zinc tin selenide (Zn₂SnSe₄) in I4̄, tetragonal, at 1.5 GPa by HSE06 => calculated direct gap Eg,dir 1.796 eV
Sn₃S₅Se in P31m, trigonal, biaxially strained by +1.5% in the (0001) plane by HSEsol => calculated direct gap Eg,dir 2.131 eV
CTe₂ in R3̄c, rhombohedral by PET-OMAD-S+D3(BJ) (machine-learned potential) => V/N 22.5 A^3/atom
BaMgO2 in P4/nmm by PBEsol => V/N 14.8 A^3/atom
ZnTiN2 in I-42d, +3% biaxial strain in the (001) plane by r2SCAN => strain energy 10.83 meV atom⁻¹, average in-plane stress (tensile positive) 4.758 GPa
Zn₂Mg₂SeTe₃ in R3m, rhombohedral by HSE06 => elastic tensor component C13 26.67 GPa, elastic tensor component C33 80.00 GPa, elastic tensor component C44 15.06 GPa, ν (Hill average) 0.315, longitudinal wave velocity of the polycrystalline aggregate 3.921 km s⁻¹, speed of sound (shear waves, polycrystal) 2.036 km s⁻¹
MgCdZnTe3 in P2 by r2SCANh => calculated VBM–CBM gap 1.66 eV
Pb₂Mn₂S₃Te in Pm, monoclinic by HSE06 (remark: not the ground state) => calculated VBM–CBM gap 1.86 eV
intermetallic ScPtPdIn in Imm2, orthorhombic by HSE06 => calculated VBM–CBM gap 0.00 eV
Zn2CdAl2 in I4/mmm, on the lattice of Zn2InAl2 by r2SCAN => density of states within about 0.2 eV of the Fermi energy 0.390 states/eV per atom, intraband plasma frequency ωp (isotropic average) 8.314 eV, ab-plane unscreened plasma frequency 8.772 eV, Drude plasma frequency for light polarized along c 7.311 eV, orientationally averaged ρλ figure of merit 8.192 10⁻¹⁶ Ω m², in-plane ρλ product 7.761 10⁻¹⁶ Ω m²
CsRbCdBe2O4 in Cm by DD-RSH-CAM => calculated direct gap Eg,dir 5.645 eV
intermetallic Ta₂Co in I4/mcm, tetragonal, biaxially strained by +2% in the (110) plane by PBEsol (remark: doubtful: the average over energy may be far from the value at the Fermi level itself, and can even change the other way) => density of states within about 0.2 eV of the Fermi energy 0.861 states/eV per atom
intermetallic Au₃In in Pm3̄m, cubic by LDA => V/N 17.4 A^3/atom [observed: Au3In (Pmmn): volume = 17.98 Å³/atom (diffraction)]
palladium gold indium antimonide (PdAu₂InSb) in P3m1, trigonal, lattice fixed to that of PdNi₂InSb by r2SCAN => density of states within about 0.2 eV of the Fermi energy 0.252 states/eV per atom
Y5SbP4 in Immm by LDA (remark: doubtful: it includes the strain energy of another functional's geometry) => heat of formation -1.58 eV per atom
K₆F₄BrCl in C2/m, monoclinic by r2SCAN+D3(BJ) => CBM effective mass 0.50 m_e